formula; symmetry; system; measured; functional; remark; result
hcp La; P63/mmc; -2.25% biaxial strain in the (10-10) plane, other dimensions held; -; PBEsol+SOC; -; DOS within ~0.2 eV of EF 1.797 states/eV per atom
LaIn3; Pm-3m; +4.5% uniaxial strain along [110], other dimensions held; -; LDA; -; "DOS within ~0.2 eV of EF 0.494 states/eV per atom; Fermi velocity averaged over the Fermi surface 6.102 10⁵ m/s"
NbSiAs; P4/nmm; -2% biaxial strain in the (001) plane; -; PBE; -; "DOS within ~0.2 eV of EF 0.220 states/eV per atom; ΔE vs. the undeformed cell 14.10 meV atom⁻¹; average in-plane normal stress (+ tensile, − compressive) -7.244 GPa"
Ti2CGa MAX phase; P63/mmc; -; -; vdW-DF-C09; -; DOS within ~0.2 eV of EF 0.329 states/eV per atom
Mo; Im-3m; +1.5% shear strain between [110] and [001]; "Mo (Im-3m): product of resistivity and mean free path = 7.7 10⁻¹⁶ Ω m² (film, 295 K, by Fuchs' model, Fuchs-Sondheimer fit of resistivity against thickness); unstrained Mo (Im-3m): plasma energy = 7.2 eV (295 K, Drude fit)"; r2SCAN; -; "DOS within ~0.2 eV of EF 0.568 states/eV per atom; Fermi velocity averaged over the Fermi surface 8.325 10⁵ m/s; orientationally averaged unscreened plasma frequency 8.713 eV; directionally averaged resistivity–mean free path product 6.168 10⁻¹⁶ Ω m²; ΔE vs. the undeformed cell 1.182 meV atom⁻¹; shear stress 1.692 GPa"
Lu; P63/mmc; -; -; revPBE; -; DOS within ~0.2 eV of EF 1.804 states/eV per atom
MoSi3C4; P3m1; -; -; SCAN; -; DOS within ~0.2 eV of EF 0.158 states/eV per atom
diamond-cubic Ge; -; at 1.5 GPa; -; GFN1-xTB (tight binding); -; DOS within ~0.2 eV of EF 0.027 states/eV per atom
BaSi; Cmcm; on the lattice of SrSi; -; r2SCAN; doubtful; DOS within ~0.2 eV of EF 0.138 states/eV per atom
LiRhIn2; Fm-3m; -; -; LDA; -; "DOS within ~0.2 eV of EF 0.348 states/eV per atom; Fermi velocity averaged over the Fermi surface 9.389 10⁵ m/s; polycrystalline shear modulus in the Voigt-Reuss-Hill approximation 44.90 GPa; Young's modulus (Voigt–Reuss–Hill average) 119.5 GPa; elastic stiffness constant C11 144.2 GPa; elastic stiffness constant C12 104.9 GPa"
Al3Ag; P4/mmm; -; -; PBE; -; "DOS within ~0.2 eV of EF 0.320 states/eV per atom; Fermi velocity averaged over the Fermi surface 10.95 10⁵ m/s"
D022 NbAl3; -; -; -; optB88-vdW; -; DOS within ~0.2 eV of EF 0.127 states/eV per atom
Fe; Fm-3m; -; -; PBEsol+SOC; doubtful; "DOS within ~0.2 eV of EF 1.600 states/eV per atom; Fermi velocity averaged over the Fermi surface 3.749 10⁵ m/s"
body-centered cubic Li; -; -2.25% biaxial strain in the (111) plane; unstrained Li (Im-3m): plasma energy = 6.4 eV (by fitting optical data), plasma energy = 6.4 eV (Drude fit to optical data); PBEsol; -; "DOS within ~0.2 eV of EF 0.481 states/eV per atom; Fermi velocity averaged over the Fermi surface 8.289 10⁵ m/s; orientationally averaged unscreened plasma frequency 6.788 eV; ħω_p,ab 6.832 eV; Drude plasma frequency for light polarized along c 6.701 eV; directionally averaged resistivity–mean free path product 9.199 10⁻¹⁶ Ω m²"
TiTaCN; P4/mmm; -; -; PW91; -; "DOS within ~0.2 eV of EF 0.343 states/eV per atom; Fermi velocity averaged over the Fermi surface 7.918 10⁵ m/s"
Ti2NbCN2; I4/mmm; on the lattice of Ti2HfCN2; -; PBEsol; -; "DOS within ~0.2 eV of EF 0.366 states/eV per atom; orientationally averaged unscreened plasma frequency 6.272 eV; ħω_p,ab 7.037 eV; Drude plasma frequency for light polarized along c 4.357 eV; directionally averaged resistivity–mean free path product 8.413 10⁻¹⁶ Ω m²; resistivity–mean free path product in the basal plane 6.788 10⁻¹⁶ Ω m²"
rock-salt NbC; Fm-3m; at 7.5 GPa; "NbC (Fm-3m) at ambient pressure: shear modulus = 198 GPa (room-temperature experiment of Brown et al. 1966), Young's modulus = 429 GPa (polycrystal, 300 K, nanoindentation); NbC (rock salt, Fm-3m) at ambient pressure: C11 = 620 GPa (single crystal), C12 = 200 GPa (single crystal)"; PBE; -; "DOS within ~0.2 eV of EF 0.362 states/eV per atom; Fermi velocity averaged over the Fermi surface 8.188 10⁵ m/s; polycrystalline shear modulus in the Voigt-Reuss-Hill approximation 216.4 GPa; Young's modulus (Voigt–Reuss–Hill average) 533.8 GPa; elastic stiffness constant C11 734.4 GPa; elastic stiffness constant C12 132.5 GPa"
infinite-layer CaCuO2; -; -; -; PW91; -; "DOS within ~0.2 eV of EF 0.174 states/eV per atom; Fermi velocity averaged over the Fermi surface 6.733 10⁵ m/s"
B2 VRu; Pm-3m; -; -; PBEsol; -; "DOS within ~0.2 eV of EF 1.530 states/eV per atom; Fermi velocity averaged over the Fermi surface 3.141 10⁵ m/s; orientationally averaged unscreened plasma frequency 6.037 eV; directionally averaged resistivity–mean free path product 5.059 10⁻¹⁶ Ω m²"
PtCu3; Pmmm; -; -; PBEsol; -; "DOS within ~0.2 eV of EF 0.354 states/eV per atom; Fermi velocity averaged over the Fermi surface 6.682 10⁵ m/s; orientationally averaged unscreened plasma frequency 6.311 eV; directionally averaged resistivity–mean free path product 9.517 10⁻¹⁶ Ω m²"
Ti3Ru2Al; P4/mmm; -; -; r2SCAN; -; "DOS within ~0.2 eV of EF 0.604 states/eV per atom; orientationally averaged unscreened plasma frequency 2.927 eV; ħω_p,ab 2.811 eV; Drude plasma frequency for light polarized along c 3.146 eV; directionally averaged resistivity–mean free path product 16.71 10⁻¹⁶ Ω m²; resistivity–mean free path product in the basal plane 16.85 10⁻¹⁶ Ω m²"
NaAg2Sb; Fm-3m; -; -; WC; -; DOS within ~0.2 eV of EF 0.141 states/eV per atom
Heusler HfPd2Al; -; -; -; LDA; -; "DOS within ~0.2 eV of EF 0.587 states/eV per atom; Fermi velocity averaged over the Fermi surface 4.752 10⁵ m/s"
B2 CoAl; -; at 6 GPa; CoAl (B2, Pm-3m) at ambient pressure: Young's modulus = 300 GPa (250 K); PBEsol; -; "DOS within ~0.2 eV of EF 0.377 states/eV per atom; Fermi velocity averaged over the Fermi surface 3.032 10⁵ m/s; polycrystalline shear modulus in the Voigt-Reuss-Hill approximation 130.6 GPa; Young's modulus (Voigt–Reuss–Hill average) 326.9 GPa; elastic stiffness constant C11 338.9 GPa; elastic stiffness constant C12 160.2 GPa"